With DFT (r2SCAN), we obtain for LaIr2P2 (P4/nmm) an ε′(633 nm) of 8.8 and an optical dielectric constant (imaginary part, 633 nm) of 16.

Calculations on Sc4CoAg (F-43m) with DFT (r2SCAN) yield a density of states at the Fermi level of 1.11 per eV per atom.

With hybrid DFT (HSE06), we obtain for CuI (P-3m1) a theoretical smallest direct gap of 2.95 eV, a theoretical band-gap energy (incl. SOC) of 2.64 eV and a theoretical smallest direct gap including spin–orbit coupling (SOC) of 2.64 eV. In the lab, CuI (F-43m) shows a band gap of 3.0 eV (approximate) and a band gap of 2.95 eV.

With r²SCAN+rVV10, we obtain for I4Cl (P1) a minimum iodine–chlorine bond distance d_min of 2.41 Å and a first-neighbor distance r(I–I) of 2.84 Å.

Calculations on Fr3TiCl6 (C2/c) with r²SCAN+U+rVV10 yield a V_zz at the Ti nucleus of 8.82 ×10²¹ V/m², a Ti quadrupolar asymmetry parameter η_Q of 0.08, a Ti NQCC (absolute value) of 52.6 MHz and a Ti NQR frequency ν_NQR (highest line) of 11.3 MHz.

Calculations on Ca2InBi4 (I4/mmm) with r²SCAN+rVV10 yield an imaginary part of the interband dielectric function at 0.5 eV of 74, an imaginary part of the interband dielectric function at 0.75 eV of 51, an imaginary part of the interband dielectric function at 1 eV of 27, an imaginary part of the interband dielectric function at 1.25 eV of 23, an imaginary part of the interband dielectric function at 1.5 eV of 14 and an imaginary part of the interband dielectric function at 2 eV of 9.3.

Calculations on NaFeI4 (I-4) with r²SCAN+U+rVV10 yield a V_zz at the Na nucleus of 0.32 ×10²¹ V/m², a Na quadrupolar asymmetry parameter η_Q of 0.00, a Na NQCC (absolute value) of 0.815 MHz, a Na NQR frequency ν_NQR (highest line) of 0.408 MHz, a V_zz at the Fe nucleus of 2.26 ×10²¹ V/m² and a Fe quadrupolar asymmetry parameter η_Q of 0.00.

Calculations on VAg2Au8 (P-1) with DFT (r2SCAN) yield a partial DOS of V 3d states at E_F per eV and V atom of 1.28, a partial DOS of Ag 4d states at E_F per eV and Ag atom of 0.047 and a partial DOS of Au 5d states at E_F per eV and Au atom of 0.074.